DFT results

When half-Heusler ZrPdPb [F$\bar{4}$3m, no. 216] is calculated with HSE06, the average volume per atom is 22.0 Å³ per atom. We ran HSE06 on Y3Tl [Pm-3m] (-1.5% biaxial strain in the (111) plane) and found that its average volume per atom is 28.5 Å³ per atom. We ran PBEsol on TaMo$_3$Ru$_{10}$Co$_2$ [I4/mmm, no. 139] (under 5 GPa pressure) and found that its average volume per atom is 13.3 Å³ per atom. When β-HgS is calculated with rSCAN, the average volume per atom is 26.3 Å³ per atom. In the lab, HgS (F-43m) shows a volume of 25.05 Å³/atom (diffraction). When Ag$_{12}$NiIn$_3$ [P4/mmm, no. 123] (uniaxial [001] strain of +2.4%) is calculated with PBEsol, the average volume per atom is 17.1 Å³ per atom. We ran r2SCAN on TiSn$_3$O$_8$ [Immm, no. 71] (under biaxial strain of +2% in the (001) plane) and found that its average volume per atom is 12.1 Å³ per atom. We ran PBEsol on ScU$_3$Cu$_8$Si$_8$ [I4mm, no. 107] (under biaxial strain of +1.5% in the (001) plane) and found that its average volume per atom is 15.2 Å³ per atom. We ran HSE06 on MnCoF$_6$ [R$\bar{3}$, no. 148] (remark: not the ground state) and found that its average volume per atom is 12.7 Å³ per atom. When Zr$_6$CAs [R$\bar{3}$, no. 148] is calculated with MS-B86bl, the average volume per atom is 20.2 Å³ per atom. We ran PBEsol on wurtzite HgTe and found that its average volume per atom is 34.8 Å³ per atom. When HgTe (F-43m) is measured, the volume is 33.85 Å³/atom (diffraction). We ran PBEsol on NbW$_4$CrN$_6$ [P$\bar{6}$m2, no. 187] (ferromagnetic) and found that its average volume per atom is 9.8 Å³ per atom. We ran PET-MAD-S 1.6 (machine-learned potential) on K$_2$CAs$_2$ [I4/mmm, no. 139] and found that its average volume per atom is 42.6 Å³ per atom. When C11b MoGe$_2$ (uniaxial [100] strain of +1.5%) is calculated with PET-OMat-S (machine-learned potential), the average volume per atom is 15.5 Å³ per atom. Measurements on unstrained MoGe2 (Pnma) find a volume of 15.65 Å³/atom (diffraction). When CsPbBr$_3$ [Cmcm, no. 63] (uniaxial [100] strain of -1%) is calculated with PBEsol, the average volume per atom is 37.0 Å³ per atom. Measurements on unstrained CsPbBr3 (Pnma) find a volume of 39.66 Å³/atom (293 K, diffraction). When PtAuAg$_2$ [R$\bar{3}$m, no. 166] (uniaxial [0001] strain of -1.2%) is calculated with EAM (force field), the average volume per atom is 16.0 Å³ per atom. When Ta$_3$NbSn$_2$O$_{12}$ [P1, no. 1] is calculated with HSE12s, the average volume per atom is 12.8 Å³ per atom. When Mn2NiZnC [P4/mmm] is calculated with PET-OMat-S (machine-learned potential), the average volume per atom is 11.1 Å³ per atom. We ran PBEsol on Ca$_3$FeNb$_2$O$_9$ [P$\bar{3}$m1, no. 164] and found that its average volume per atom is 12.2 Å³ per atom. When mawsonite (Cu$_6$Fe$_2$SnS$_8$) (under biaxial strain of +3% in the (001) plane) is calculated with PET-OMat-S (machine-learned potential) (remark: not the ground state), the average volume per atom is 18.4 Å³ per atom. Experimentally, unstrained Cu6Fe2SnS8 (P-4m2) has a volume of 18.22 Å³/atom (diffraction). When Cd$_6$S$_2$SeTe$_3$ [Cm, no. 8] (under biaxial strain of -2% in the (001) plane) is calculated with PET-OMAD-S+D3(BJ) (machine-learned potential), the average volume per atom is 28.4 Å³ per atom. We ran MACE-MPA-0 (machine-learned potential) on Rb$_2$Pt$_3$S$_4$ [Fmmm, no. 69] (under biaxial strain of -1% in the (001) plane) (remark: doubtful: it relaxed to a cell whose proportions differ from the given one's by over 8%) and found that its average volume per atom is 26.4 Å³ per atom. When unstrained Rb2Pt3S4 (Fmmm) is measured, the volume is 25.59 Å³/atom (diffraction). When Sr$_2$SiGeH$_{12}$ [R$\bar{3}$m, no. 166] is calculated with PBEsol, the average volume per atom is 9.7 Å³ per atom. We ran PBEsol on Zr$_2$PtNiSi$_2$ [R3m, no. 160] and found that its average volume per atom is 17.3 Å³ per atom. We ran PBEsol on ScAuSn [P$\bar{6}$2m, no. 189] and found that its average volume per atom is 20.6 Å³ per atom. As measured, ScAuSn (F-43m) has a volume of 22.04 Å³/atom (diffraction).